post-perovskite Fe2O3 (biaxially strained by -1.6% in the (001) plane) was studied in DFT (r2SCAN), where its lattice parameter along the a axis equals 2.788 Å, its b-axis lattice constant equals 9.253 Å, its unit cell dimension c equals 7.366 Å, its theoretical density equals 5.582 g/cc, its average nearest-neighbor distance equals 1.987 Å and its shortest Fe nearest-neighbour distance equals 1.986 Å. When unstrained Fe2O3 (trigonal, R-3c) is measured, the density is 5240 kg/m³, or 5.24 g/cm³ (293 K).
RuCoSi [P4/nmm] (biaxially strained by -1.5% in the (001) plane) was studied in DFT-PBEsol, where its lattice parameter along the a axis equals 3.456 Å, its unit cell dimension c equals 5.880 Å, its theoretical density equals 8.895 g/cc, its average nearest-neighbor distance equals 2.314 Å, its shortest Co nearest-neighbour distance equals 2.293 Å and its longest Co–X distance (X = first-shell neighbor) equals 2.655 Å.
Within DFT (r2SCAN), W3Si4C7 [R3m] (7.5 GPa) is found to have a lattice parameter along the a axis of 3.061 Å, a unit cell dimension c of 57.21 Å, a theoretical density of 8.028 g/cc, an average nearest-neighbor distance of 1.902 Å and a W-site bond length averaged over the 4 nearest neighbours of 2.037 Å.
Within DFT (r2SCAN), Cd2SeTe [P-4m2] is found to have a lattice parameter along the a axis of 4.497 Å, a unit cell dimension c of 6.327 Å, a theoretical density of 5.599 g/cc, an average nearest-neighbor distance of 2.719 Å, a shortest Te nearest-neighbour distance of 2.815 Å and a longest Te–X distance (X = first-shell neighbor) of 2.815 Å.
Within DFT (r2SCAN), SrCaF4 [Cmcm] is found to have a lattice parameter along the a axis of 4.209 Å, a b-axis lattice constant of 17.28 Å, a unit cell dimension c of 5.863 Å, a theoretical density of 3.173 g/cc and an average nearest-neighbor distance of 2.281 Å.
Nb2MoAl [Fm-3m] was studied in DFT (r2SCAN), where its lattice parameter along the a axis equals 6.452 Å, its theoretical density equals 7.635 g/cc and its average nearest-neighbor distance equals 2.794 Å.
Within HSE06+D3, HgInTeI [P3m1] (biaxially strained by -1.6% in the (0001) plane) is found to have a lattice parameter along the a axis of 4.268 Å, a unit cell dimension c of 9.300 Å, a theoretical density of 6.450 g/cc, an average nearest-neighbor distance of 2.789 Å, a shortest In nearest-neighbour distance of 2.667 Å and a longest In–X distance (X = first-shell neighbor) of 2.821 Å.
Within DFT (r2SCAN), Hf [R-3m] is found to have a lattice parameter along the a axis of 3.184 Å, a unit cell dimension c of 22.88 Å, a theoretical density of 13.28 g/cc, an average nearest-neighbor distance of 3.130 Å and a minimum distance from Hf to any other atom of 3.130 Å. Measurements on Hf (hcp, P63/mmc) find a density of 13.1 g/cm³ (293 K).
Pb3CdSSe3 [Cm] was studied in hybrid DFT (HSE06), where its lattice parameter along the a axis equals 14.04 Å, its b-axis lattice constant equals 4.256 Å, its unit cell dimension c equals 7.379 Å, its theoretical density equals 7.690 g/cc, its average nearest-neighbor distance equals 2.885 Å and its β (conventional cell) equals 100.6 °.
Within DFT (r2SCAN), Mn6SiGeC2 [I-42m] (biaxially strained by +3% in the (001) plane) is found to have a lattice parameter along the a axis of 5.400 Å, a unit cell dimension c of 8.258 Å, a theoretical density of 6.268 g/cc, an average nearest-neighbor distance of 2.098 Å, a shortest Si nearest-neighbour distance of 2.451 Å and a longest Si–X distance (X = first-shell neighbor) of 2.700 Å.
Within DFT (r2SCAN), NbAu2 [P6/mmm] is found to have a lattice parameter along the a axis of 4.661 Å, a unit cell dimension c of 2.748 Å, a theoretical density of 15.64 g/cc, an average nearest-neighbor distance of 2.710 Å, a shortest Nb nearest-neighbour distance of 2.748 Å and a longest Nb–X distance (X = first-shell neighbor) of 3.022 Å. Experiment gives it a = 4.61, c = 2.72 Å (diffraction).
Within r²SCAN+rVV10, SnGe7Se4Te4 [Pm] is found to have a lattice parameter along the a axis of 9.180 Å, a b-axis lattice constant of 4.017 Å, a unit cell dimension c of 12.39 Å, a theoretical density of 5.685 g/cc, an average nearest-neighbor distance of 2.647 Å and a β (conventional cell) of 111.7 °.
BaZnSi [P63/mmc] was studied in DFT-PBEsol, where its lattice parameter along the a axis equals 4.301 Å, its unit cell dimension c equals 9.695 Å, its theoretical density equals 4.935 g/cc and its average nearest-neighbor distance equals 2.812 Å. Experiment gives BaZnSi (P63/mmc) a = 4.387, c = 9.683 Å (diffraction).
Within hybrid DFT (HSE06), Mg2CdZnS4 [P3m1] (ordered P3m1 structure with 40% unlike-atom pairs) is found to have a lattice parameter along the a axis of 4.006 Å, a unit cell dimension c of 13.04 Å, a theoretical density of 3.249 g/cc and an average nearest-neighbor distance of 2.425 Å.
HfSeH2 [R3m] was studied in hybrid DFT (HSE06), where its lattice parameter along the a axis equals 3.473 Å, its unit cell dimension c equals 13.70 Å, its theoretical density equals 9.037 g/cc and its average nearest-neighbor distance equals 2.166 Å.
Within hybrid DFT (HSE06), Li10Zn4O9 [P4_2/nmc] (biaxially strained by +1% in the (001) plane) is found to have a lattice parameter along the a axis of 9.783 Å, a unit cell dimension c of 4.589 Å, a theoretical density of 3.591 g/cc, an average nearest-neighbor distance of 1.929 Å, a shortest Zn nearest-neighbour distance of 1.981 Å and a longest Zn–X distance (X = first-shell neighbor) of 2.010 Å.
Hf2RhAu3 [P4mm] was studied in DFT (r2SCAN), where its lattice parameter along the a axis equals 3.497 Å, its unit cell dimension c equals 8.682 Å, its theoretical density equals 16.44 g/cc and its average nearest-neighbor distance equals 2.816 Å.
FeCoPd6 [P4/mmm] (biaxially strained by -0.75% in the (001) plane) was studied in DFT-PBEsol, where its lattice parameter along the a axis equals 3.781 Å, its unit cell dimension c equals 7.705 Å, its theoretical density equals 11.36 g/cc, its average nearest-neighbor distance equals 2.673 Å, its shortest Co nearest-neighbour distance equals 2.673 Å and its longest Co–X distance (X = first-shell neighbor) equals 2.696 Å.
Within HSE06+D3, C3H3BrO2 [Cmc2_1] (4 GPa) is found to have a lattice parameter along the a axis of 5.771 Å, a b-axis lattice constant of 10.09 Å, a unit cell dimension c of 6.290 Å, a theoretical density of 2.737 g/cc, an average nearest-neighbor distance of 1.204 Å and a shortest H nearest-neighbour distance of 1.016 Å. In experiments on C3H3BrO2 (Cmc21), a = 6.309, b = 10.727, c = 6.391 Å (100 K, diffraction, on the paper's own axes).
Within hybrid DFT (HSE06), Tl2Te [P-3m1] (remark: doubtful: two programs disagree under PBEsol) is found to have a lattice parameter along the a axis of 4.813 Å.
Ga2AsBi [I-42d] was studied in DFT (r2SCAN), where its lattice parameter along the a axis equals 6.017 Å, its unit cell dimension c equals 11.92 Å, its theoretical density equals 6.517 g/cc, its average nearest-neighbor distance equals 2.542 Å, its shortest Ga nearest-neighbour distance equals 2.481 Å and its longest Ga–X distance (X = first-shell neighbor) equals 2.724 Å.
Within DFT (r2SCAN), WMo5N3 [P3m1] (biaxially strained by +3% in the (0001) plane) is found to have a lattice parameter along the a axis of 2.966 Å, a unit cell dimension c of 14.60 Å, a theoretical density of 10.54 g/cc, an average nearest-neighbor distance of 2.162 Å, a shortest N nearest-neighbour distance of 2.157 Å and a longest N–X distance (X = first-shell neighbor) of 2.180 Å.
Within DFT (r2SCAN), Ga6NP4As [P3m1] (5 GPa) is found to have a lattice parameter along the a axis of 3.711 Å, a unit cell dimension c of 18.32 Å, a theoretical density of 4.796 g/cc, an average nearest-neighbor distance of 2.232 Å, a shortest Ga nearest-neighbour distance of 1.943 Å and a longest Ga–X distance (X = first-shell neighbor) of 2.402 Å.
Within HSE06+D3, WSeS [C2/m] (ordered C2/m structure with 65% unlike-atom pairs) is found to have a lattice parameter along the a axis of 26.43 Å, a b-axis lattice constant of 3.204 Å, a unit cell dimension c of 5.535 Å, a theoretical density of 8.513 g/cc, an average nearest-neighbor distance of 2.429 Å and a β (conventional cell) of 100.9 °.